Crystal & Symmetry & System & Functional & Remark & Result & measured \\
\hline
ScF3 (scandium trifluoride) & Pnma & - & HSE06 & - & theoretical bandgap energy 8.34 eV & - \\
VFeP & F-43m & - & PBE & - & net magnetization 0.00 μB per atom & - \\
Ca2TlGa & Fm-3m & - & PBE & - & calculated density 5.38 g/cm^3; formation energy ΔE_cp relative to the most competing phases 31 meV/atom; cohesive energy per atom 2.54 eV/atom; total density of states (TDOS) at E_F 0.46 per eV per atom & - \\
ThRu3Si2 & P6/mmm & - & r2SCAN, from the optical spectrum & - & plasma frequency of the Drude term 4.68 eV & - \\
RaBaBi & I4/mmm & - & r2SCAN & - & theoretical bandgap energy 0.00 eV & - \\
MgRh2Ga & Fm-3m & - & PBEsol & - & elastic shear modulus 91 GPa; elastic modulus (E) 233 GPa & - \\
tetragonal silver mercury iodide & - & - & PBE & - & E_form -0.30 eV/atom & - \\
6R-lead(II) iodide & - & - & the Bethe-Salpeter equation (on r2SCAN's bands) & - & Bethe-Salpeter binding energy E_b of the first singlet exciton 0.151 eV; splitting between the lowest singlet and the first non-dark singlet 0.000 meV; E(S_1) − E(T_1) 58.1 meV & PbI2 (2H, P-3m1): exciton binding energy 63 meV (single crystal, ground-state exciton, derived with hydrogenic model, magneto-absorption diamagnetic shift) \\
chalcopyrite AGSe & I-42d & temperature: 300 & Boltzmann equation in PET-MAD, on a structure that the potential relaxed and DFT didn't & - & isotropic average of the lattice thermal conductivity κ_l at 300 K from MLP-based BTE calculations 0.92 W m⁻¹ K⁻¹; lattice thermal conductivity along the most conductive direction at 300 K from the Boltzmann transport equation with a machine-learned potential 0.95 W m⁻¹ K⁻¹; smallest eigenvalue of κ_lat (ML potential, phonon BTE, T = 300 K) 0.85 W m⁻¹ K⁻¹; κ_L,max/κ_L,min at 300 K (MLIP, BTE) 1.12; mean phonon thermal conductivity κ_ph at 300 K for isotopically pure material (Boltzmann transport, machine-learned force field) 0.92 W m⁻¹ K⁻¹; mean relative phonon linewidth at 300 K (BTE, machine-learning potential) 4.4 % & thermal conductivity 1 W/(m K) (295 K) \\
Ba2MgCdTe4 & Pmc21 & - & HSE06 & - & theoretical bandgap energy 2.03 eV & - \\
Ga2Al4O9 & P-3c1 & temperature: 300, carriers: holes, doping: 19 & r2SCAN & - & electronic contribution to the dielectric constant as entered in AMSET 3.4; ε_static as supplied to AMSET 11.3; effective energy of the polar optical phonons 90 meV; longitudinal elastic stiffness given to AMSET 437 GPa & - \\
LiNbO3-type ZnSnO3 & R3c & - & DD-r2SCANH with spin-orbit coupling & - & theoretical bandgap energy 4.19 eV & band gap 3.4 eV \\
K2Se3 (potassium triselenide) & Cmc21 & - & HSE06 & - & theoretical min. direct gap 1.64 eV & - \\
Ta3O7F & Cmmm & - & r2SCAN+rVV10 & - & calculated density 8.49 g/cm^3; formation energy ΔE_cp relative to the most competing phases -18 meV/atom; cohesive energy per atom 7.37 eV/atom & - \\
LiCaSn4 & P4/mmm & - & r2SCAN & - & total solar absorptance of a smooth, flat surface 19 %; visible light transmission (VLT) at 10 nm film thickness 19 % & - \\
NaBiSe2 & Fdd2 & - & r2SCAN+rVV10 & - & net magnetization 0.00 μB per atom & - \\
YMgPd2As2 & P63/mmc & - & linear response in PBEsol & - & electron-phonon interaction constant λ 0.77 & - \\
Ca2Pd8B2H & Cmmm & - & r2SCAN+rVV10 & - & maximum directional plasma frequency ω_p,max 5.05 eV; plasma frequency anisotropy (ω_p,max − ω_p,min) 1.50 eV & - \\
Zr6RuBi2 & P-62m & - & anisotropic Eliashberg theory in PBEsol & - & T_c obtained by solving the anisotropic Eliashberg equations 5.5 K & - \\
Bi2ZnZrO6 & R3 & - & r2SCAN & - & E_form -2.02 eV/atom & - \\
PN2H (phospham) & P212121 & - & r2SCAN+rVV10 & - & E_form -0.52 eV/atom & - \\
Sr2MgO2Cl2 & I4/mmm & carriers: both & PBEsol, with the gap widened to HSE06's & - & high-frequency dielectric constant with the band gap corrected to the HSE06 value 3.2; static permittivity ε_s (HSE06-corrected band gap) 10.4 & - \\
Lu2O3 (lutetia) & Pbcn & - & r2SCAN & - & net magnetization 0.00 μB per atom & - \\
Lu(BF4)F2 & P-4m2 & - & r2SCAN & without LO-TO splitting & maximum zone-center phonon frequency (no LO-TO splitting) 1208 1/cm & - \\